## hexagonal-diamond germanium, at 1.5 GPa
PET-OMAD-S (machine-learned potential) results
remark: without LO-TO splitting
ω_max(Γ): 292 cm-1
measured: Ge (4-layer polytype, P63/mmc) at ambient pressure: highest zone-centre phonon 299 cm⁻¹ (powder, Raman)

## Sr4Te3Se [Pm-3m]
DFT-PBEsol results
heat of formation: -1.8 eV/atom

## B2NP [P-4m2, No. 115]
DFT (r2SCAN) results
cell length a: 2.902 angstrom
lattice parameter c: 4.136 angstrom
ρ_calc: 3.175 g/cm^3
mean nearest-neighbour distance: 1.738 angstrom
shortest P–neighbor distance in the first coordination shell: 1.886 angstrom
longest center-to-vertex distance in the P coordination polyhedron: 1.886 angstrom

## rock-salt rubidium fluoride
DFT-PBEsol results
bulk modulus B0: 29 GPa
measured: bulk modulus 27.1 GPa (NaCl structure)